A neutral oxygen interstitial defect in ordered Sc0.5Ga0.5N (space group Cm) (under +1% of biaxial strain in the (11-20) plane, 32-atom cell) was studied in DFT-r2SCAN, where its computed widest gap near the Fermi level equals 2.240 eV and its computed gap between filled and empty levels equals 2.240 eV.
Within DFT (LDA), a neutral aluminum-on-gallium antisite defect (site 2 of 2) in Al3Ga2In3N8 (space group P3m1) (48-atom cell) is found to have a computed widest gap near the Fermi level of 0.483 eV and a computed gap between filled and empty levels of 0.483 eV.
carbon (C) (space group R-3m) (under +0.5% of biaxial strain in the (111) plane) was studied in DFT-PBEsol, where its computed widest gap near the Fermi level equals 3.989 eV and its computed gap between filled and empty levels equals 3.989 eV. As measured, unstrained C (phase not stated) has a band gap of 5.4 eV.
A neutral Al interstitial in Al4Se3S (space group P3m1) (32-atom cell) was studied in DFT-HSE06, where its computed widest gap near the Fermi level equals 0.294 eV and its computed gap between filled and empty levels equals 0.000 eV.
Within DFT-HSE06, a neutral arsenic-on-antimony antisite defect in Al3As2Sb (space group P3m1) (54-atom cell) is found to have a computed widest gap near the Fermi level of 1.554 eV and a computed gap between filled and empty levels of 1.554 eV.
Within r²SCAN+D3(BJ), a neutral magnesium vacancy (site 1 of 2) in ordered Mg0.75Zn0.25O (space group Cmmm) (32-atom cell) is found to have a computed widest gap near the Fermi level of 3.821 eV and a computed gap between filled and empty levels of 0.000 eV.
A neutral oxygen vacancy in hafnium oxysulfide (HfOS) (space group P2_13) (24-atom cell) was studied in HSE06@PBE (remark: doubtful), where its computed widest gap near the Fermi level equals 1.873 eV.
Within HSEsol, a neutral chlorine vacancy in rhombohedral chromic chloride (32-atom cell) (remark: doubtful) is found to have a computed widest gap near the Fermi level of 1.003 eV. In the lab, undoped CrCl3 (R-3) shows an optical gap of 1.76 eV (single crystal, low-temperature absorbance).
ordered Ge0.125Si0.875 (space group R3m) was studied in r²SCANh, where its computed widest gap near the Fermi level equals 1.195 eV and its computed gap between filled and empty levels equals 1.195 eV.
Within DFT-r2SCAN, a neutral gallium-on-scandium antisite defect (site 1 of 2) in AlGaSc2S6 (space group R3) (30-atom cell) is found to have a computed widest gap near the Fermi level of 1.680 eV and a computed gap between filled and empty levels of 1.680 eV.
Carbon at the nitrogen position in rock-salt aluminium nitride (6.25% C) was studied in DFT-HSE06, where its computed widest gap near the Fermi level equals 5.075 eV, its computed gap between filled and empty levels equals 0.000 eV, its net spin moment of the cell equals 1 μB and its largest spin moment on one atom equals 0.203 μB. As measured, undoped AlN (2H, P63mc) has a band gap of 6.2 eV (300 K).
Within DFT-r2SCAN, Al substituting for Si in chalcopyrite MgSiN2 (space group I-42d) (12.5% Al) is found to have a computed widest gap near the Fermi level of 4.033 eV and a computed gap between filled and empty levels of 0.000 eV. As measured, undoped MgSiN2 (Pna21) has a band gap of 5.6 eV (X-ray emission and absorption).
monoclinic yttrium orthoniobate was studied in PBE0@PBE, where its computed widest gap near the Fermi level equals 6.345 eV and its computed gap between filled and empty levels equals 6.345 eV. In the lab, YNbO4 (C2/c) shows a band gap of 4.4 eV (transmittance).
Within DFT-PBEsol, Al3Ga2InAs6 (space group Pm) is found to have a computed widest gap near the Fermi level of 0.729 eV and a computed gap between filled and empty levels of 0.729 eV.
Within HSEsol, Al2PAs (space group R3m) is found to have a computed widest gap near the Fermi level of 1.952 eV and a computed gap between filled and empty levels of 1.952 eV.
Within r²SCANh, Hg substituting for Ga (site 1 of 5) in InGa5N6 (space group P3m1) (1 in 15) is found to have a computed widest gap near the Fermi level of 1.380 eV and a computed gap between filled and empty levels of 0.000 eV.
A neutral nitrogen vacancy (site 4 of 5) in ordered Sc0.625Al0.375N (space group P-6m2) (48-atom cell) was studied in DFT (LDA), where its computed widest gap near the Fermi level equals 0.823 eV and its computed gap between filled and empty levels equals 0.000 eV.
Ti2ZrHfO8 (space group Pm) was studied in LAK, where its computed widest gap near the Fermi level equals 3.983 eV and its computed gap between filled and empty levels equals 3.983 eV.
ordered Ge1.5Si1.5N4 (space group Pm) was studied in DFT (LDA), where its computed widest gap near the Fermi level equals 3.510 eV and its computed gap between filled and empty levels equals 3.510 eV.
Selenium at the chlorine position in NaO3Cl (space group P-1) (1 in 6) was studied in HSE06@PBE, where its computed widest gap near the Fermi level equals 4.724 eV, its computed gap between filled and empty levels equals 1.726 eV, its net spin moment of the cell equals 1 μB and its largest spin moment on one atom equals 0.165 μB.
Within DFT (LDA), a neutral Cd vacancy (site 2 of 2) in Cd4Te3Se (space group R3m) (under -3% of biaxial strain in the (111) plane, 32-atom cell) is found to have a computed widest gap near the Fermi level of 0.403 eV and a computed gap between filled and empty levels of 0.000 eV.
Within DFT-PBE, nickel at the manganese position (site 1 of 2) in Mn2SrO4 (space group C2/c) (1 in 8) is found to have a computed widest gap near the Fermi level of 0.829 eV and a computed gap between filled and empty levels of 0.087 eV.
Within vdW-DF-cx, a neutral Cu interstitial in 2H-WS2 (space group P63/mmc) (24-atom cell) is found to have a computed widest gap near the Fermi level of 0.694 eV and a computed gap between filled and empty levels of 0.000 eV. In the lab, undoped WS2 (P63/mmc) shows a band gap of 1.4 eV (indirect, bulk).
Within DFT-PBE, a neutral native tellurium interstitial in rock-salt lead monotelluride (32-atom cell) is found to have a computed widest gap near the Fermi level of 0.231 eV and a computed gap between filled and empty levels of 0.231 eV. Experimentally, undoped PbTe (rock salt, Fm-3m) has a band gap of 0.31 eV (300 K).
Within DFT-HSE06, a neutral native copper interstitial in delafossite CuLaO2 (under -1.5% of biaxial strain in the (0001) plane (on the ordered crystal's own axes), 28-atom cell) is found to have a computed widest gap near the Fermi level of 1.984 eV, a computed gap between filled and empty levels of 0.867 eV, a net spin moment of the cell of 1 μB and a largest spin moment on one atom of 0.113 μB.
Indium at the silicon position (site 1 of 3) in TiSi3C4 (space group P3m1) (1 in 12) was studied in DFT-PBE, where its computed widest gap near the Fermi level equals 0.473 eV and its computed gap between filled and empty levels equals 0.000 eV.
ordered Sn1.5Si1.5N4 (space group P-6) was studied in PBEsol0, where its computed widest gap near the Fermi level equals 3.492 eV and its computed gap between filled and empty levels equals 3.492 eV.
Within DFT-PBEsol, a neutral scandium vacancy in scandium orthoaluminate (ScAlO3) (space group R3c) (40-atom cell) is found to have a computed widest gap near the Fermi level of 4.327 eV and a computed gap between filled and empty levels of 0.000 eV.
Within DFT-HSE06, ScSi2NbO8 (space group I-4m2) is found to have a computed widest gap near the Fermi level of 4.495 eV and a computed gap between filled and empty levels of 4.495 eV.
A neutral oxygen vacancy (site 1 of 4) in zinc metasilicate (ZnSiO3) (space group Imm2) (30-atom cell) was studied in HSE06@PBE, where its computed widest gap near the Fermi level equals 3.312 eV and its computed gap between filled and empty levels equals 3.312 eV.
A neutral Li interstitial in Sn3Ge3N8 (space group R-3m) (28-atom cell) was studied in DFT-PBE, where its computed widest gap near the Fermi level equals 0.481 eV and its computed gap between filled and empty levels equals 0.000 eV.
A neutral native nitrogen interstitial in GaInSc3N5 (space group Cm) (30-atom cell) was studied in DFT-PBEsol, where its computed widest gap near the Fermi level equals 0.364 eV and its computed gap between filled and empty levels equals 0.234 eV.